Heusler AlNi2Mn by DFT (PBEsol) -> lattice constant a 5.716 Å, density 7.090 g/cm³, mean distance to the nearest neighbour 2.475 Å, shortest distance between two atoms 2.475 Å [measured: a = 5.818 Å (powder, X-ray diffraction)]
CuPt-ordered InAlP2 (space group R3m), Sn substituting for In, 1 in 13 by DFT (PBE) -> lattice constant a 4.045 Å, lattice constant c 19.97 Å, mean distance from the doped site to its 4 nearest neighbours 2.554 Å, change in volume per atom 0.320 %
SiS2, substitutional In impurity at the Si site (In_{Si}) in a sheet, 1 in 8 by DFT (PBE) -> lattice constant a 6.060 Å, lattice constant b 7.952 Å, height between the outermost atoms 3.704 Å, mean distance from the doped site to its 4 nearest neighbours 2.497 Å, change in area per atom 0.079 %
In4Sb3As (space group P-43m), Sn substituting for In, 6.25% Sn by r2SCAN meta-GGA -> lattice constant a 6.469 Å, mean distance from the doped site to its 4 nearest neighbours 2.818 Å, change in volume per atom 0.887 %
AlGaIn5N7 (space group R3m) by DFT (PBE) -> lattice constant a 3.452 Å, lattice constant c 59.63 Å
AlGaP2 (space group P-4m2) by DFT (PBEsol) -> lattice constant a 3.859 Å, lattice constant c 5.452 Å
InGaSbBi (space group R3m) by DFT (PBEsol) -> lattice constant a 4.527 Å, lattice constant c 22.42 Å, density 6.451 g/cm³, mean distance to the nearest neighbour 2.754 Å, shortest distance between two atoms 2.729 Å
ZrLi8O6 (space group R-3), substitutional N impurity at the O site (N_{O}), 16.7% N by DFT (PBEsol) -> lattice constant a 5.509 Å, lattice constant c 15.58 Å, mean distance from the doped site to its 7 nearest neighbours 2.117 Å, change in volume per atom 2.926 %
WMo3S8 (space group Pmm2), Sb substituting for S (site 4 of 4), 1 in 16 by rev-vdW-DF2 -> lattice constant a 3.178 Å, lattice constant b 12.60 Å, lattice constant c 5.505 Å, mean distance from the doped site to its 3 nearest neighbours 2.783 Å, change in volume per atom 2.731 %
Sn4GeC3 (space group P-43m) by DFT (PBE) -> lattice constant a 5.382 Å
ZnMgGeO4 (space group Imma) by DFT (PBEsol) -> lattice constant a 5.874 Å, lattice constant b 5.889 Å, lattice constant c 8.543 Å
ZnCdTe2 (space group P3m1) by r2SCAN meta-GGA -> lattice constant a 4.464 Å, lattice constant c 7.395 Å
Ge3Si3N8 (space group R3), substitutional Ga impurity at the Si site (Ga_{Si}), 1 in 6 by DFT (PBEsol) -> lattice constant a 9.421 Å, lattice constant c 5.792 Å, mean distance from the doped site to its 4 nearest neighbours 1.921 Å, change in volume per atom 2.035 %
SnBaO2 (space group P21/c) by DFT (PBEsol) -> lattice constant a 5.216 Å, lattice constant b 10.93 Å, lattice constant c 5.457 Å, density 6.157 g/cm³, mean distance to the nearest neighbour 2.234 Å, β of the conventional cell 92.64 °
Hf5Si3N (space group P63/mcm), substitutional Ti impurity at the Hf site (Ti_{Hf}) (8-fold site), 1 in 20 by DFT (PBE) -> lattice constant a 7.809 Å, lattice constant c 5.521 Å, mean distance from the doped site to its 8 nearest neighbours 2.697 Å, change in volume per atom -0.863 %
Sn3HfS8 (space group R-3m) by DFT (PBE) -> lattice constant a 7.456 Å, lattice constant c 18.13 Å
C, sheet by r2SCAN meta-GGA -> lattice constant a 2.456 Å, height between the outermost atoms 0.000 Å
LaFeSi (space group P4/nmm) by DFT (PBEsol) -> lattice constant a 4.046 Å, lattice constant c 7.022 Å, density 6.438 g/cm³, mean distance to the nearest neighbour 2.530 Å, shortest distance between two atoms 2.303 Å [measured: a = 4.062, c = 7.179 Å (PbFCl type)]
Sn2Si4C3Ge3 (space group Pmm2) by DFT (PBEsol) -> lattice constant a 3.620 Å, lattice constant b 11.13 Å, lattice constant c 5.084 Å
Nb2TaTiC2 (space group P3m1), substitutional Hf impurity at the Ta site (Hf_{Ta}), 1 in 4 by DFT (PBEsol) -> lattice constant a 3.091 Å, lattice constant c 9.850 Å, mean distance from the doped site to its 3 nearest neighbours 2.240 Å, change in volume per atom 0.897 %
CaCu5-type Ni5La, substitutional Pt impurity at the Ni site (Pt_{Ni}) (8-fold site), 1 in 30 by DFT (PBEsol) -> lattice constant a 4.930 Å, lattice constant c 3.933 Å, mean distance from the doped site to its 8 nearest neighbours 2.528 Å, change in volume per atom 1.163 %
Ga2Al2Sb3As (space group R3m) by DFT (PBE) -> lattice constant a 4.328 Å, lattice constant c 42.23 Å, density 4.608 g/cm³, mean distance to the nearest neighbour 2.612 Å, shortest distance between two atoms 2.483 Å
Co3Ni2Si10 (space group C2/m), Al substituting for Co (site 2 of 2), 1 in 6 by DFT (PBE) -> lattice constant a 6.652 Å, lattice constant b 19.29 Å, lattice constant c 3.859 Å, mean distance from the doped site to its 8 nearest neighbours 2.507 Å, change in volume per atom 3.768 %
CaSi2, (11-20) film, about 10 Å thick by DFT (PBE) -> lattice constant a 4.936 Å, lattice constant b 6.738 Å, mean distance to the nearest neighbour 2.631 Å, height between the outermost atoms 8.219 Å
A15 Nb3Al (space group Pm-3n), Fe substituting for Al, 1 in 8 by DFT (PBEsol) -> lattice constant a 5.123 Å, mean distance from the doped site to its 12 nearest neighbours 2.822 Å, change in volume per atom -0.940 %
Al4Se3S (space group P3m1) by PBE+D3(BJ) -> lattice constant a 3.686 Å, lattice constant c 16.21 Å
Ta3CN2 (space group Cm) by DFT (PBEsol) -> lattice constant a 7.676 Å, lattice constant b 2.957 Å, lattice constant c 5.863 Å
CoFe (space group P-6m2) by DFT (PBEsol) -> lattice constant a 2.423 Å, lattice constant c 3.862 Å, density 9.707 g/cm³, mean distance to the nearest neighbour 2.385 Å, shortest distance between two atoms 2.385 Å [measured: CoFe (wairauite, Pm-3m): density = 8.23 g/cm³ (calculated from X-ray cell)]
CuCo (space group P-6m2) by DFT (PBE) -> lattice constant a 2.503 Å, lattice constant c 4.260 Å, density 8.797 g/cm³, mean distance to the nearest neighbour 2.503 Å, shortest distance between two atoms 2.503 Å
AlBN2 (space group P3m1) by DFT (PBEsol) -> lattice constant a 2.853 Å, lattice constant c 4.675 Å, density 3.316 g/cm³, mean distance to the nearest neighbour 1.641 Å, shortest distance between two atoms 1.516 Å
SnPt2Mn2Sb (space group R3m), substitutional Cr impurity at the Mn site (Cr_{Mn}) (site 1 of 2), 25% Cr by DFT (PBEsol) -> lattice constant a 4.326 Å, lattice constant c 21.20 Å, mean distance from the doped site to its 4 nearest neighbours 2.656 Å, change in volume per atom -0.048 %
Li2NaKSe2 (space group P4mm), substitutional P impurity at the Se site (P_{Se}) (site 1 of 2), under +1% of biaxial strain in the (001) plane, 25% P by DFT (PBE) -> lattice constant a 4.409 Å, lattice constant c 7.107 Å, mean distance from the doped site to its 4 nearest neighbours 2.649 Å, change in volume per atom -0.038 %